Calculated properties

With HSE06@PBE, we obtain for a Ga3Al2P2As3(1 0 0) slab [Imm2] (t_film = 8.0 Å) a valence band maximum below the vacuum level of 5.7 eV.
Calculations on a NiFe(0 0 1) slab [C2/m] (t_film = 4.3 Å) with r2SCAN yield an average DOS within approximately ±0.2 eV of the Fermi level of 0.808 states/eV per atom, a near-E_F spin polarization of -58.93 % and a highest spin magnetic moment among all atomic sites of 3.094 Bohr magnetons.
Calculations on an IrCu5(1 0 0) slab [C2/m] (t_film = 18.8 Å) with PBEsol yield an E_surf of 1.8 J/m^2.
Calculations on BaSrTi2O6 [Imm2] with PBEsol yield a mass density of 5.617 g/cm3, an average nearest-neighbor distance of 2.073 Å, a length of lattice vector a of 5.590 Å, a lattice parameter b of 7.869 Å, a unit-cell edge length c of 5.600 Å and a mean separation ⟨d⟩ between titanium and its 6 closest neighbors of 1.977 Å.
Calculations on N incorporated on the C sublattice in SnSi2CGe2 [P3m1] (sublattice concentration 1/4) with r2SCAN yield a length of lattice vector a of 3.818 Å, a unit-cell edge length c of 9.286 Å, an average distance from the impurity site to its closest neighbour of 1.814 Å and a volume change per atom of 0.407 %.
Calculations on the (100) surface of Ni2GeSi [P21] (4.6 Å film) with PBEsol yield an average DOS within approximately ±0.2 eV of the Fermi level of 0.421 states/eV per atom.
With LDA, we obtain for neutral interstitial Si in hexagonal diamond elemental silicon [P6_3/mmc] (36-atom cell, μ_i = μ_i(pure element)) (remark: doubtful: it includes the strain energy of another functional's geometry) a ΔE_f of 3.1 eV.
Calculations on a CaMgS2(10-10) slab [R-3m] (t_film = 5.6 Å) with PBE+D3 yield a calculated direct band gap of 2.091 eV.
Calculations on a 2D form of TiSnS2Se2 [P2/m] (1 layer thick) with LDA (VWN) yield a calculated band-gap energy of 0.0 eV.
Calculations on a hexagonal niobium disilicide(0001) slab (t_film = 8.8 Å) with PBE (remark: doubtful: it includes the strain energy of another functional's geometry) yield an E_surf of 2.3 J/m^2.
Calculations on Fe incorporated on the Mo sublattice in WMoTe4 [P-6m2] (sublattice concentration 1/4) with mBJ yield a total spin moment m_s of the cell of 2 Bohr magnetons and a highest spin magnetic moment among all atomic sites of 2.600 Bohr magnetons.
Calculations on a 2D form of 3R-molybdenum(IV) selenide (1 layer thick) with PBE+D2 (remark: doubtful: it includes the strain energy of another functional's geometry) yield a formation energy of -0.6 eV/atom.
Calculations on neutral interstitial Sn in Sn3SiGe4 [P3m1] (32-atom supercell) with PBE yield a maximum host-atom displacement Δr_max of 2.034 Å.
Calculations on a sheet of 1T-PtSe2 [P-3m1] (1 layer) with PBE+D3(BJ) yield a cleavage energy of 0.7 J/m^2.
Calculations on LaThZn [Ima2] with WC (remark: doubtful: it includes the strain energy of another functional's geometry) yield a mixing energy relative to Th2Zn and La2Zn in the I4/mcm structure of 37.68 meV/atom.
With LDA, we obtain for a t-zirconium(IV) oxide(1 0 0) slab (t_film = 10.8 Å) a valence band maximum below the vacuum level of 6.1 eV.
Calculations on the (11-20) surface of NbSiC2 [R3m] (8.0 Å film) with PBEsol yield an E_surf of 1.9 J/m^2.
With r2SCAN, we obtain for BAs (boron monoarsenide) [P-6m2] a calculated direct band gap of 0.880 eV. In experiments on BAs (zinc blende, F-43m), the smallest direct gap is 4.12 eV (300 K, spectroscopic ellipsometry).
Calculations on Ba2AgAuBi2 [P-6m2] with LDA yield a length of lattice vector a of 4.852 Å and a unit-cell edge length c of 9.026 Å.
Calculations on the (100) surface of Si5C [I-4m2] (7.1 Å film, hydrogen-capped) with LDA (remark: doubtful: it includes the strain energy of another functional's geometry) yield an E_surf with the bulk solid and H2 molecules as reference states of -0.558 J/m^2.
With LDA, we obtain for a 2D form of HfZr2SnSe8 [C2/m] (1 layer thick) (remark: doubtful: it includes the strain energy of another functional's geometry) a formation energy of -1.0 eV/atom.
With HSE06@PBE, we obtain for a 2D form of orthorhombic stannous sulfide [Pnma] (1 layer thick) a CBM depth below vacuum of 2.8 eV. Experimentally, SnS (Pnma) has an electron affinity of 3.65 eV (single crystal, 300 K, XPS and IPES).
Calculations on the (010) surface of ScIn2Cu3O6 [C2/m] (14.8 Å film) with r2SCAN yield a CBM depth below vacuum of 3.4 eV.
Calculations on Te incorporated on the S sublattice (site 2 of 5) in Cd2HgZn2S5 [Cm] (sublattice concentration 1/15) with PBE yield a calculated width of the largest electronic gap close to E_F of 0.662 eV and a calculated highest occupied to lowest unoccupied eigenvalue gap of 0.662 eV.
With PBEsol, we obtain for a Ca2VN3(0 0 1) slab [C2/c] (t_film = 11.5 Å) an E_surf of 1.1 J/m^2.
Calculations on Zr3TiC4 [Pm-3m] with AM05 yield an average DOS within approximately ±0.4 eV of the Fermi level of 0.168 states/eV per atom.
With vdW-DF-cx, we obtain for the (0 1 0) surface of HfTiO4 (hafnium titanate) [Pc] (t_film = 4.7 Å) a CBM depth below vacuum of 4.0 eV.
Calculations on Sn3SiC4 [Amm2] with PBE yield a length of lattice vector a of 3.470 Å, a lattice parameter b of 6.948 Å and a unit-cell edge length c of 9.842 Å.
With r2SCAN, we obtain for Ti incorporated on the Cr sublattice in CdCr2Se4 (cadmium selenochromite) [I4_1/amd] (sublattice concentration 1/8) a total spin moment m_s of the cell of 22 Bohr magnetons and a highest spin magnetic moment among all atomic sites of 3.206 Bohr magnetons.
Calculations on a 2D form of GaSBr [Pmmn] (2-layer-thick film) with PBE+D3(BJ) yield an average nearest-neighbor distance of 2.459 Å, a vertical height h between the lowest and highest atoms of 13.32 Å and a mean spacing of neighbouring layers of 7.737 Å.
With PBEsol, we obtain for an epsilon-Ag3Sn(1 0 0) slab (t_film = 7.1 Å) an E_surf of 0.8 J/m^2.
With PBE, we obtain for Ag3HgLi12 [Pm-3m] an average DOS within approximately ±0.4 eV of the Fermi level of 0.383 states/eV per atom.